Computed values

| Formula | Symmetry | measured | Theory | Result |
|---|---|---|---|---|
| tetragonal Gd2Ti2O5S2 | I4/mmm, no. 139 | - | r²SCAN | largest local spin moment inside an integration sphere 6.91 Bohr magnetons |
| Bi2MgIrO6 | P21/c | - | r²SCAN | formation enthalpy -1.5 eV per atom |
| monoclinic KNbCl6 | C2/c, no. 15 | - | r2SCAN+rVV10 | minimum Nb–Cl interatomic distance 2.36 Å; minimum K–Cl interatomic distance 3.42 Å |
| tetragonal LaNiCuSn2 | P4/nmm, no. 129 | - | r²SCAN | minimum Ni–Sn interatomic distance 2.55 Å; minimum Cu–Sn interatomic distance 2.57 Å; minimum La–Ni interatomic distance 3.31 Å |
| delafossite CuRhO2 | - | band gap 1.9 eV (3-layer polytype, powder, absorption edge in diffuse reflectance) | HSE06 | computed VBM–CBM gap 2.2 eV |
| monoclinic Na2Ca3NpO6 | C2/m, no. 12 | - | r²SCAN | computed VBM–CBM gap 1.7 eV |
| rhombohedral MgAl2O4 | R3m, no. 160 | - | r²SCAN | Al 3p PDOS per atom integrated over occupied states 0.7; Al 3p-band center vs. VBM (occupied states) -3.74 eV; O 2p PDOS per atom integrated over occupied states 5.3; O 2p-band center vs. VBM (occupied states) -2.54 eV |
| hexagonal Hf6FeP2 | P-62m, no. 189 | - | r²SCAN | minimum Hf–Fe interatomic distance 2.53 Å; minimum Hf–P interatomic distance 2.78 Å |
| tetragonal Mn2FeNi9 | P4/mmm, no. 123 | - | r²SCAN | shear modulus 104 GPa; Young's modulus of elasticity 266 GPa; Poisson coefficient 0.28; crystallographic density Dx 8.69 g/cm³; bulk modulus 198 GPa; elastic anisotropy index Aᵁ 1.0 |
| monoclinic LiSrCuO2 | P2/c, no. 13 | - | r²SCAN | m*_DOS (electrons) 0.96 m_e; Nc at 300 K 2.4e+19 cm^-3; splitting between the lowest and second-lowest conduction bands 0.14 eV; hole eff. mass 1.0 m_e; density-of-states mass md* for holes 1.1 m_e; effective density of states in the valence band at 300 K 3e+19 cm^-3 |
| triclinic C25H28O4 | P1, no. 1 | - | r2SCAN+rVV10 | C11 17.9 GPa; C12 10.8 GPa; C13 8.7 GPa; C22 28.0 GPa; C23 5.6 GPa; C33 27.1 GPa |
| tetragonal HfFeAs | P4/nmm, no. 129 | - | r²SCAN | Fe-site μ_spin magnitude (incl. SOC) 2.70 Bohr magnetons |
| orthorhombic Li2ZnH4 | Pnma, no. 62 | - | HSE06 | computed minimum direct energy gap 4.89 eV; computed band-gap energy (incl. SOC) 4.40 eV |
| monoclinic C12H12O6P2 | P2_1/c, no. 14 | - | r2SCAN+rVV10 shifted to the HSE06 gap | direct-transition absorption onset at α = 1 × 10⁴ cm⁻¹ 4.00 eV; computed absorption onset relative to the band gap 0.17 eV; direct-transition absorption onset at α = 10 × 10⁴ cm⁻¹ 4.04 eV; α at 589 nm (direct transitions only) 0.00 per μm; ideal PCE at 0.5 μm absorber thickness (direct transitions only) 0.0 % |
| triclinic C14H14MoO6 | P-1, no. 2 | - | r2SCAN + SOC | band gap Eg including spin-orbit coupling (r2SCAN) 2.63 eV |
| monoclinic Hf4CoNiAs2 | Pm, no. 6 | - | r²SCAN | worst-axis resistivity scaling figure of merit ρ0 × λ 34.4 ×10⁻¹⁶ Ω m² |
| trigonal Ba3ZnGe2O8 | P-3m1, no. 164 | - | r2SCAN + SOC | magnitude of the valence-band spin splitting 0.00 meV; spin-splitting parameter α of the valence band 0.00 eV Å; conduction-band spin splitting 0.00 meV; spin-splitting strength α in the conduction band 0.00 eV Å |
| rhombohedral Hf2AuP | R-3m, no. 166 | - | r²SCAN | C11 213 GPa; C12 85.6 GPa; C13 117 GPa; C33 217 GPa; C44 93.1 GPa; C14 38.4 GPa |
| orthorhombic La2RhSe | Cmcm, no. 63 | - | r2SCAN+rVV10 | volume-normalized absorption cross section of a small nanosphere in water (400–700 nm) 17 μm²/μm³; volume-normalized absorption cross section of a small nanosphere in water (700–1350 nm) 7.8 μm²/μm³ |
| FrKF4 | C2/c | - | HSE06 | computed VBM–CBM gap 4.3 eV |
| K2NiAs2 | Cmcm | - | GW (G₀W₀@r2SCAN) | QP renormalization factor Z_VBM 0.62; quasiparticle weight at the conduction band minimum 0.75 |
| monoclinic La4PTe2S | P2/m, no. 10 | - | r2SCAN+rVV10 | minimum La–P interatomic distance 2.94 Å; minimum La–S interatomic distance 2.96 Å; minimum La–Te interatomic distance 3.26 Å |
| monoclinic Ca2BiNiO6 | P2_1/m, no. 11 | - | r2SCAN+U | partial DOS of Ca 3d states at EF per eV and Ca atom 0.010; partial DOS of Ni 3d states at EF per eV and Ni atom 0.21; partial DOS of Bi 6s states at EF per eV and Bi atom 0.005; partial DOS of Bi 6p states at EF per eV and Bi atom 0.008; partial DOS of O 2p states at EF per eV and O atom 0.15 |
| Ag2Au2In | C2/c | - | r²SCAN | Fermi-level DOS including spin-orbit effects 0.29 per eV per atom |